formula  space group  system  theory  remark  volume per atom [Å³/atom]  measured
rock-salt CdS  Fm-3m  at 3 GPa  GGA-PBE  -  20.0  CdS (F-43m) at ambient pressure: volume = 24.81 Å³/atom (diffraction)
CuCo2  I4/mcm, tetragonal  -  MACE-MPA-0 (machine-learned potential)  -  12.0  -
Li3SbS4  I-43m  -  AM05  -  19.8  -
ordered Ge0.25Si0.75O2  P2/m, monoclinic  uniaxial strain ε = -2.4% along [100]  rigid-ion Morse (force field)  -  8.5  -
CSi3  P3m1, trigonal  -  PET-OMat-S (machine-learned potential)  -  14.8  -
RuW2NbO8  Cmmm  at 3 GPa  GGA-PBE  -  11.2  -
ordered Cd0.5Zn0.5O  P3m1, trigonal  -  GGA-PBE  -  14.7  -
LaYV2O6  P4/mmm  -  r²SCAN  not the ground state; doubtful  11.5  -
rhombohedral lanthanum aluminum oxide  -  -  SevenNet-l3i5 (machine-learned potential)  -  11.1  volume = 10.85 Å³/atom (diffraction)
fluorite-type CuAl2  -  at 5 GPa  GGA-PBE  -  15.6  CuAl2 (I4/mcm) at ambient pressure: volume = 14.96 Å³/atom (diffraction)
Si2N2O  Cmc21  -0.5% biaxial strain in the (001) plane  PET-OMat-S (machine-learned potential)  -  12.0  unstrained Si2N2O (Cmc21): volume = 11.82 Å³/atom (diffraction)
ordered NaBr0.75Cl0.25  Pm-3m, cubic  +1% equibiaxial strain in (001)  optB88-vdW  -  26.1  -